Calculations on Li4ScMgBi3 (space group R3m) with r2SCAN+rVV10 yield an enthalpy of formation of -0.6 eV per atom.
With r2SCAN+rVV10, we obtain for Sr2Mg2Bi2O (space group I4/mmm) (no spin) an enthalpy of formation of -1.4 eV per atom.
With r²SCAN, we obtain for ordered Rb0.2Li0.8Br (space group I-4) an enthalpy of formation of -1.8 eV per atom.
Calculations on boron trioxide (space group P3121) with r2SCAN+rVV10 yield an enthalpy of formation of -2.5 eV per atom. Experiment gives B2O3 (phase not stated) a formation enthalpy of -1270.4 kJ/mol (298 K).
Calculations on Na3FeO2 (space group C2/m) with r²SCAN yield an enthalpy of formation of -1.3 eV per atom.
Calculations on BaAu2SnS4 (space group C2221) with GGA-PBE yield an enthalpy of formation of -0.8 eV per atom.
Calculations on Mg2Rh5H11 (space group I-4m2) with r²SCAN yield an enthalpy of formation of -0.1 eV per atom.
With HSEsol, we obtain for CsAuS (space group Pnma) an enthalpy of formation of -0.8 eV per atom.
Calculations on WC-type CrC (space group P-6m2) with GGA-PBE yield an enthalpy of formation of 0.0 eV per atom.
With r²SCAN, we obtain for YbNbO4 (space group C2/c) an enthalpy of formation of -3.3 eV per atom.
Calculations on Cs2PbBi2 (space group Ibam) with r²SCAN yield an enthalpy of formation of -0.4 eV per atom.
Calculations on K2TiS3 (space group C2/c) with r2SCAN+rVV10 yield an enthalpy of formation of -1.6 eV per atom.
Calculations on silica (space group I213) with r²SCAN yield an enthalpy of formation of -2.9 eV per atom. When SiO2 (α-tridymite) is measured, the formation enthalpy is -909.06 kJ/mol (298 K).
Calculations on Li3Ru4O9 (space group C2/m) with r²SCAN yield an enthalpy of formation of -1.3 eV per atom.
With GGA-PBE, we obtain for SrZrN2 (space group R-3m) an enthalpy of formation of -1.3 eV per atom.
With r²SCAN, we obtain for V4CrIrSi2 (space group Pm) an enthalpy of formation of -0.6 eV per atom.
Calculations on MgNiF5 (space group C2/c) with r2SCAN+U yield an enthalpy of formation of -2.7 eV per atom.
With r2SCAN+U, we obtain for MnPdAc2O6 (space group R-3) an enthalpy of formation of -2.6 eV per atom.
With r²SCAN, we obtain for fresnoite (Ba2TiSi2O8) an enthalpy of formation of -3.3 eV per atom.
Calculations on Cs2MnO2 (space group I4/mmm) with HSE yield an enthalpy of formation of -1.3 eV per atom.
With r²SCAN, we obtain for Rb2HfS3 (space group C2/m) an enthalpy of formation of -1.7 eV per atom.
With r2SCAN+U, we obtain for AgMn2FeO6 (space group C2/m) an enthalpy of formation of -1.5 eV per atom.
Calculations on ordered Zr0.5Ti0.5Al (space group P4/mmm) with r²SCAN yield an enthalpy of formation of -0.4 eV per atom.
With r²SCAN, we obtain for Heusler Fe2TiSn (space group Fm-3m) (NSP calculation) an enthalpy of formation of -0.1 eV per atom.
Calculations on CuCrCl4 (space group P4/mbm) with r2SCAN+U yield an enthalpy of formation of -0.9 eV per atom.
Calculations on BaPuO3 (space group Pnma) with r²SCAN yield an enthalpy of formation of -3.3 eV per atom. Measurements on it find a formation enthalpy of -1661 kJ/mol, or -3.443 eV per atom (a second-law value, by Knudsen-cell mass spectrometry).
With r²SCAN, we obtain for Be8SiAs4 (space group I-4m2) an enthalpy of formation of -0.1 eV per atom.
With r2SCAN+rVV10, we obtain for Cs4CrSiP4 (space group P2/m) an enthalpy of formation of -0.6 eV per atom.
Calculations on Rb3Nb(O2)4 (space group I-42m) with r²SCAN yield an enthalpy of formation of -1.5 eV per atom.
Calculations on γ-silver sulfide iodide with r2SCAN+rVV10 yield an enthalpy of formation of -0.2 eV per atom.
Calculations on ordered Hg0.8Cd0.2Se0.2S0.8 (space group C2) with r²SCAN yield an enthalpy of formation of -0.3 eV per atom.
With r²SCAN, we obtain for GdAl3 (space group R-3m) an enthalpy of formation of -0.4 eV per atom.